Calculated properties

According to PBEsol, the monoclinic GeHfO₄(010) surface in P2₁/m, no. 11 (t_film = 3.9 Å) has an E_vac − E_VBM of 7.66 eV. At the HSE06@PBE level, the (100) surface of Ga3P2As in Imm2 (3.9 Å film) shows an E_vac − E_VBM of 5.89 eV. According to r2SCAN, the rhombohedral B₂NP(112̄0) surface in R3m, no. 160 (t_film = 10.1 Å) has an E_vac − E_VBM of 4.79 eV. According to PBE, the tetragonal HfSnO₄(110) surface in I4₁/amd, no. 141 (t_film = 9.6 Å) has an E_vac − E_VBM of 7.15 eV. According to PBEsol, the alpha-Sn(110) surface (H-passivated thin film, t = 4.6 Å) has an E_vac − E_VBM of 4.89 eV. According to PBE+rVV10L, a two-dimensional structure of orthorhombic ReVS₃Te in Pmn2₁, no. 31 (1-layer) (remark: doubtful) has an E_vac − E_VBM of 4.69 eV. At the PBEsol+D3 level, a two-dimensional structure of rhombohedral Sb₂Se₂Te in R3̄m, no. 166 (1-layer) shows an E_vac − E_VBM of 5.40 eV. According to r2SCAN, the beta-Ge₃N₄(0001) surface in P6₃/m, no. 176 (t_film = 6.2 Å) has an E_vac − E_VBM of 6.45 eV. At the PBEsol level, the tetragonal SiHfO₄(100) surface in P4/nbm, no. 125 (t_film = 7.5 Å) shows an E_vac − E_VBM of 7.54 eV. Measurements on AlN (P63mc) find an ionisation energy of 9.5 eV (air-exposed epitaxial film, unchanged after sputter and anneal, synchrotron ARUPS). At the PBEsol+D3 level, the (001) surface of AlN in Fm-3m (10.1 Å film) shows an E_vac − E_VBM of 4.96 eV. Experimentally, the (111) surface of Cu2O (Pn-3m) has an ionisation energy of 5.78 eV ((111) face, 90 K, 6 eV laser photoemission). According to r2SCAN, the cuprite Cu₂O(111) surface (t_film = 12.2 Å) has an E_vac − E_VBM of 4.75 eV. Experimentally, MoS2 (2H monolayer, P63/mmc) has an ionisation energy of 6.02 eV (monolayer, UPS). According to r2SCAN, a two-dimensional structure of 3R-MoS₂ in R3m, no. 160 (N = 4 layers) (remark: doubtful) has an E_vac − E_VBM of 5.25 eV. At the HSE06 level, the rhombohedral ScInO₃(0001) surface in R3̄, no. 148 (t_film = 14.2 Å) shows an E_vac − E_VBM of 7.13 eV. According to r2SCAN+rVV10, a tellurium substitutional on selenium (site 4 of 4) in a sheet of GeSb₂Se₄ (1 of 16 replaced) (remark: doubtful) has an E_vac − E_VBM of 4.75 eV. At the PBE level, the monoclinic HfO₂(001) surface in P2₁/c, no. 14 (t_film = 10.3 Å) shows an E_vac − E_VBM of 7.12 eV. According to rSCAN, the monoclinic CsGeBr₂Cl(010) surface in Cm, no. 8 (t_film = 4.0 Å) has an E_vac − E_VBM of 6.12 eV. According to optB88-vdW, a two-dimensional structure of monoclinic WMoSe₄ in C2/m, no. 12 (1-layer) has an E_vac − E_VBM of 5.36 eV. According to PBE, a (100) thin film of Al₂O₃ (~12 Å thick, outermost Al replaced by In) has an E_vac − E_VBM of 6.54 eV. Experiment gives SnS2 (P-3m1) an ionisation energy of 6.44 eV (single crystal, 300 K, slight surface contamination, possible band bending, XPS). According to HSE06@PBE, the (110) surface of SnS2 in I-42d (10.2 Å film) has an E_vac − E_VBM of 7.24 eV. At the PBEsol level, the (11-20) surface of Hg2SeTe in P3m1 (6.7 Å film) shows an E_vac − E_VBM of 5.32 eV. According to PBE, the trigonal CuInTe₂(112̄0) surface in P3m1, no. 156 (t_film = 6.6 Å) has an E_vac − E_VBM of 4.80 eV. According to HSE06@PBE, the trigonal Cd₂SeTe(112̄0) surface in P3m1, no. 156 (t_film = 6.7 Å) has an E_vac − E_VBM of 6.08 eV. According to LDA, a sheet of Sc2Ge2S5 in P-3m1 (2 layers) has an E_vac − E_VBM of 6.28 eV. According to r2SCAN, the monoclinic InGaAl₂N₄(010) surface in Cm, no. 8 (t_film = 8.1 Å) has an E_vac − E_VBM of 5.63 eV.